- chromium bromide CrBr₃ (R3̄, rhombohedral): r2SCAN+U+rVV10, harmonic (remark: with Born charges and ε∞ in PBEsol+U) highest Γ-point phonon frequency including LO-TO splitting 311 1/cm
- cotunnite-type CaH2 (Pnma): optB86b-vdW mean atomic volume 12 Å3/atom [expt.: volume 12.25 Å³/atom (150 K, diffraction)]
- D022 VPt3 (I4/mmm): rVV10 mean atomic volume 15 Å3/atom [expt.: volume 14.58 Å³/atom (diffraction)]
- monoclinic GaTe (C2/m): PBE+D3 optical permittivity ε_opt 11.3 [expt.: electronic permittivity 6.2]